First-principles data

SevenNet-l3i5 (machine-learned potential) gives rhombohedral MgCdZn$_{2}$S$_{4}$ (No. 160) (remark: without LO-TO splitting) a highest phonon wavenumber at q = 0 (without LO–TO splitting) of 362 1/cm.

DFT-PBEsol predicts that Sc2AlF9 (P-3m1) (-0.8% biaxial strain in the (0001) plane) (remark: without LO-TO splitting) has a highest phonon wavenumber at q = 0 (without LO–TO splitting) of 694 1/cm.

PET-MAD-S 1.6 (machine-learned potential) gives tetragonal AgY$_{2}$ScC (No. 123) (remark: without LO-TO splitting) a highest phonon wavenumber at q = 0 (without LO–TO splitting) of 472 1/cm.

DFT-PBEsol predicts that cubic Ti$_{2}$WPt (No. 225) (remark: without LO-TO splitting) has a highest phonon wavenumber at q = 0 (without LO–TO splitting) of 280 1/cm.

PET-OMAD-S (machine-learned potential) predicts that hexagonal CaCuAs (No. 194) (remark: without LO-TO splitting) has a highest phonon wavenumber at q = 0 (without LO–TO splitting) of 241 1/cm.

optB88-vdW gives L12 TaRh$_{3}$ (remark: without LO-TO splitting) a highest phonon wavenumber at q = 0 (without LO–TO splitting) of 220 1/cm.

DFT-PBEsol predicts that rhombohedral NaLi$_{2}$BiBr$_{6}$ (No. 148) (+2.25% (0001) biaxial strain) (remark: without LO-TO splitting) has a highest phonon wavenumber at q = 0 (without LO–TO splitting) of 248 1/cm.

DFT-r2SCAN gives tetragonal AlAs (No. 136) (remark: without LO-TO splitting) a highest phonon wavenumber at q = 0 (without LO–TO splitting) of 378 1/cm. In experiments on AlAs (zinc blende, F-43m), the highest zone-centre phonon is 363 cm⁻¹ (Raman).